Simulation summary

Formula	Space group	Functional	Volume [Å³/atom]	observed
Ca7TaSi4O17F	Pc	r²SCAN	13.1	-
SnGeO3	R-3	r2SCAN+rVV10	14.6	-
LaKSiO4	Pnma	r²SCAN	16.1	-
filled skutterudite SnCo4Sb12	-	r2SCAN+rVV10	22.2	-
Y2C2Te	C2/c	r2SCAN+rVV10	20.0	-
GaRh36Ni23La12	P-6m2	r²SCAN	16.1	-
Ir4LuCa	F-43m	r²SCAN	17.5	-
CoLaGe	P4/nmm	r²SCAN	21.1	volume = 20.60 Å³/atom (diffraction)
Ta3Sb	Pm-3n	r2SCAN+rVV10	18.1	volume = 18.24 Å³/atom (diffraction)
Zr8C2O	C2/m	r²SCAN	18.1	-
ZnCd15Hg8Mg8Se32	P-4	HSEsol	27.4	-
GePN3	Cc	HSE	12.0	-